With DFT (r2SCAN), we obtain for Tl2BiO5 (C2/c) ([100] axis strained uniaxially by -2.25%) a calculated band gap of 0.00 eV.
With SCAN, we obtain for V6CrGe (Pm-3) a volume of 12.9 Å³ per atom.
With DFT (PBEsol), we obtain for KTlCdZrS4 (I222) a formation energy of -1.00 eV per atom.
Calculations on B4 MgS (starting from the wurtzite structure) with r2SCAN-L yield an energy relative to the P63mc structure of -7.19 meV/atom.
Calculations on TaMoAuAl5 (Pmm2) ((100)-plane biaxial strain: +1%) with CHGNet 0.3.0 (machine-learned potential) (remark: doubtful: it relaxed to a cell whose proportions differ from the given one's by over 8%) yield an energy relative to the unstrained cell of 0.448 meV/atom and a mean in-plane stress, positive in tension of 0.460 GPa.
With DFT (r2SCAN), we obtain for PuMg2 (Fd-3m) (remark: doubtful) a longitudinal speed of sound in a polycrystal of 2.908 km/s, a transverse speed of sound in a polycrystal of 1.415 km/s and an elastic Debye temperature of 159.7 K.
With DFT (PBEsol), we obtain for CaPt3Si2 (P6/mmm) a density of states within about 0.2 eV of the Fermi level of 0.475 states/eV per atom, a shear modulus (Hill average) of 62.83 GPa, a Young's modulus (Hill average) of 167.5 GPa, an elastic constant C12 of 113.3 GPa, an elastic constant C13 of 130.3 GPa and an elastic constant C44 of 62.40 GPa.
With hybrid DFT (HSE06), we obtain for ordered Mg0.5Zn0.5Ge0.5Si0.5As2 (I-4) ([110] axis strained uniaxially by +1.2%) a calculated smallest direct gap of 1.664 eV, an energy relative to the unstrained cell of 0.907 meV/atom and a uniaxial stress, positive in tension of 1.083 GPa.
With DFT (r2SCAN), we obtain for CaZn3In (I4mm) a formation energy of -0.26 eV per atom.
With rev-vdW-DF2, we obtain for ordered PtSSe0.5Te0.5 (P1) (P1 ordering, 58% unlike pairs) a density of 8.857 g/cm³, a mean distance to the nearest neighbour of 2.478 Å, a lattice constant a of 6.278 Å, a lattice constant b of 6.339 Å and a lattice constant c of 7.513 Å.
With PBEsol+D3, we obtain for Ca (I4/mmm) (remark: doubtful) a density of states within about 0.2 eV of the Fermi level of 1.697 states/eV per atom and a mean Fermi velocity of 2.956 10⁵ m/s.
With rev-vdW-DF2, we obtain for Ta5S8 (C2/m) (at 6 GPa) a volume of 16.8 Å³ per atom.
With rVV10, we obtain for C14H12O8S4 (P-1) ([001] axis strained uniaxially by +1%) (remark: doubtful: the cell isn't fully relaxed) a volume of 11.1 Å³ per atom. Measurements on unstrained C14H12O8S4 (P-1) find a volume of 11.43 Å³/atom (100 K, diffraction).
Calculations on W5Co (Cmmm) (-2.25% uniaxial strain along [100]) with hybrid DFT (HSE06) yield a density of states within about 0.2 eV of the Fermi level of 0.369 states/eV per atom, a spin polarisation near the Fermi level of 15.38 % and a largest spin moment on one atom of 2.067 μB.
With AM05, we obtain for PdAuSn6 (R-3) (remark: doubtful: it includes the strain energy of another functional's geometry) a formation energy of -0.14 eV per atom.
Calculations on MoPd3 (Pm-3m) with hybrid DFT (HSE06) yield a magnetic moment of 0.00 μB per atom.
Calculations on ScTe (P63/mmc) ((0001)-plane biaxial strain: +2%) with MACE-MPA-0 (machine-learned potential) yield a volume of 25.9 Å³ per atom. Measurements on unstrained ScTe (P63/mmc) find a volume of 24.71 Å³/atom (293 K, diffraction).
Calculations on CsLaSi2O6 (P4/mmm) with DFT (r2SCAN) yield a volume of 10.8 Å³ per atom.
With HSE06+D3, we obtain for montroydite (HgO) a calculated band gap of 2.59 eV. Measurements on HgO (Pnma) find a band gap of 2.2 eV.
Calculations on Co3PtNi2 (I41/amd) ((001)-plane biaxial strain: +2.4%) with r2SCAN-L yield a calculated band gap of 0.00 eV.
Calculations on a sheet of SnMgSSe with hybrid DFT (HSE06) (remark: doubtful) yield an electron affinity of 3.96 eV.
With optPBE-vdW, we obtain for HfTa2Si2C5 (R3m) a formation energy of -0.05 eV per atom.
Calculations on cubic perovskite SrSiO3 ((001)-plane biaxial strain: -0.5%) with DFT (r2SCAN) (remark: doubtful) yield a hole mass (harmonic mean over directions) of 0.891 m_e.
Calculations on CdZn4O5 (I4/mmm) with SevenNet-0 (machine-learned potential) yield a formation energy of -1.23 eV per atom.